* ordered In0.75Ga0.25As0.25Sb0.75 (space group No. 6): SOGGA volume 31.1 Å³ per atom
* NbFeSb (space group F-43m), -1% biaxial strain in the (001) plane: PET-MAD-S 1.6 (machine-learned potential) volume 17.1 Å³ per atom
* InGa2AsSb2 (space group P3m1): MACE-MPA-0 (machine-learned potential) volume 30.0 Å³ per atom
* α-beryllium monoxide: SCAN volume 6.8 Å³ per atom [experiment: volume = 6.90 Å³/atom (diffraction)]
* BeHF (space group No. 24): PET-MAD-S 1.6 (machine-learned potential) volume 10.5 Å³ per atom
* Ta6PtAg (space group No. 200): r2SCAN+rVV10 volume 17.4 Å³ per atom
* Cu2MgGeTe4 (space group No. 121): HSE06 volume 28.7 Å³ per atom
* Pt2AgSn (space group Fm-3m): HSE06 volume 16.9 Å³ per atom